First-principles data

We ran DFT (r2SCAN) on a sheet of AgBiPCl (+2% biaxial strain in its plane) (remark: doubtful) and found that its valence band maximum below the vacuum level is 4.20 eV. When monoclinic Mo2 W3 (space group C2/m, no. 12) (+3% shear strain between [001] and [010]) is calculated with DFT-PBEsol, the mean nearest-neighbour distance is 2.686 Å, the minimum first-shell distance around Mo is 2.685 Å and the d_max from Mo to its first coordination shell is 2.761 Å. We ran PET-OMAD-S (machine-learned potential) on trigonal La2 Sc1 Tl9 (space group P-3m1, no. 164) and found that its softest optical mode frequency at q = 0 (negative if unstable) is -33.12 cm-1. When cubic perovskite PbTiO3 is calculated with DFT-PBEsol, the softest optical mode frequency at q = 0 (negative if unstable) is -151.7 cm-1. We ran rev-vdW-DF2 on ZnSnO3 (space group R3m) and found that its softest optical mode frequency at q = 0 (negative if unstable) is 116.6 cm-1. We ran DFT-PBE on alpha-BiFeO3 (remark: doubtful) and found that its me* is 9.10 mₑ. When a 2D sheet of Al2 S1 Se1 (-2% biaxial strain in its plane) is calculated with DFT-PBEsol (remark: doubtful), the hole eff. mass (directional harmonic avg.) is 0.321 mₑ. When a 2D sheet of Hf3 S5 Te1 (+6% biaxial strain in its plane) is calculated with DFT-PBEsol (remark: doubtful), the valence band maximum below the vacuum level is 6.30 eV. We ran r2SCAN+SOC on orthorhombic Mo2 Re1 S8 Ti1 (space group Pmm2, no. 25) (+1% biaxial strain in the (010) plane) and found that its computed band gap is 0.00 eV. We ran r2SCAN+rVV10 on corundum V2O3 (+2.4% uniaxial strain along [0001], other dimensions held) and found that its highest spin moment of any atom is 1.509 Bohr magnetons. Experimentally, unstrained V2O3 (R-3c) has an ordered moment of 1.2 μB (for V). When Mg3CdZn2O6 (space group Pm) is calculated with mBJ, the me* is 0.40 mₑ. When Mg2Fe2OF6 (space group Fd-3m) is calculated with PBE+U, the a is 10.12 Å. When tetragonal F1 I1 Pb1 (space group P4/nmm, no. 129) is calculated with DFT-PBE, the me* is 0.43 mₑ. We ran DFT (LDA) on monoclinic As5 Ga1 In5 N1 (space group Cm, no. 8) (-0.75% uniaxial strain along [001]) and found that its V/N is 24.3 Å³/atom. When tetragonal LaOF (space group P4/nmm) is calculated with DFT-PBE, the V/N is 16.3 Å³/atom. As measured, it has a volume of 16.32 Å³/atom (diffraction). We ran hybrid DFT (HSE06) on a 2D sheet of Ag1 Cr1 P2 Se6 (+1.2% uniaxial strain in its plane, at right angles to a shortest lattice vector) and found that its computed band gap is 1.82 eV. We ran DFT-PBEsol on monoclinic N4 O4 Ta3 V1 (space group Cm, no. 8) (-1.5% uniaxial strain along [010]) and found that its V/N is 12.8 Å³/atom. When NaCl-type LaP (+2.4% biaxial strain in the (001) plane) is calculated with RPBE, the computed band gap is 0.00 eV. We ran PET-OMAD-S (machine-learned potential) on HfSi2N4 (space group Cc) and found that its V/N is 10.6 Å³/atom. We ran GW (G₀W₀@PBE) on AgBiF4 (space group Cmmm) and found that its computed band gap is 4.05 eV. We ran DFT-PBEsol on orthorhombic Al4 As3 P1 (space group Pmm2, no. 25) (+1% biaxial strain in the (001) plane) and found that its d_max from As to its first coordination shell is 2.474 Å and its out-of-plane strain ε⊥ for the (001) orientation is -1.037 %. We ran DFT-PBE on hexagonal Al9 Cr1 Mg3 Si5 (space group P-62m, no. 189) and found that its V/N is 17.1 Å³/atom. When NbAlN2 (space group P-6) is calculated with SevenNet-l3i5 (machine-learned potential), the bulk modulus K is 220 GPa. We ran DFT (LDA) on a 2D sheet of As2 Se3 (+1.6% uniaxial strain along a shortest lattice vector, other dimensions held) and found that its computed band gap is 1.44 eV. When tetragonal Co1 Ir1 Ni1 Si6 (space group I4mm, no. 107) is calculated with PW91, the D(E) averaged from about 0.2 eV below to about 0.2 eV above EF is 0.276 states/eV per atom. We ran PBE+D4 on cubic B6 Ca1 (space group Pm-3m, no. 221) (+2.4% biaxial strain in the (110) plane) (remark: doubtful: it includes the strain energy of another functional's geometry) and found that its ΔE vs. the undeformed cell is 15.07 meV per atom. When rhombohedral BaTiO3 (space group R3m) (+3% biaxial strain in the (0001) plane) is calculated with DFT-PBEsol, the a is 5.827 Å, the unit-cell parameter c is 6.902 Å, the density is 5.723 g/cc, the mean nearest-neighbour distance is 2.052 Å, the minimum first-shell distance around Ba is 2.778 Å and the d_max from Ba to its first coordination shell is 2.928 Å. When unstrained BaTiO3 (P4mm) is measured, the density is 6.1 g/cm³ (filler, printed as specific gravity). When unstrained BaTiO3 (rhombohedral, R3m) is measured, a = 5.656, c = 6.951 Å (hexagonal axes). We ran DFT-PBE on trigonal Mo1 N2 Zr1 (space group P-3m1, no. 164) (-1% uniaxial strain along [1-100]) and found that its a is 2.952 Å, its unit-cell parameter c is 5.858 Å, its density is 8.031 g/cc, its mean nearest-neighbour distance is 2.225 Å, its minimum first-shell distance around Zr is 2.300 Å and its d_max from Zr to its first coordination shell is 2.304 Å. We ran AM05 on cubic Ag1 Li1 (space group Pm-3m, no. 221) (on the lattice of MgAg) and found that its D(E) averaged from about 0.2 eV below to about 0.2 eV above EF is 0.297 states/eV per atom and its elastic tensor component C12 is 19.76 GPa. We ran DFT-PBEsol on hexagonal Ba3 Bi1 Na3 P2 (space group P-6, no. 174) and found that its hole eff. mass (directional harmonic avg.) is 0.225 mₑ. We ran PET-OMat-S (machine-learned potential) on Co3Au5 (space group P4mm) and found that its V/N is 15.4 Å³/atom. When monoclinic Ga1 In1 N3 Sc1 (space group Cm, no. 8) (+1.6% biaxial strain in the (100) plane, other dimensions held) is calculated with DFT-PBEsol, the ΔE vs. the undeformed cell is 6.827 meV per atom and the average in-plane stress (σxx + σyy)/2 (tensile > 0) is 5.348 GPa.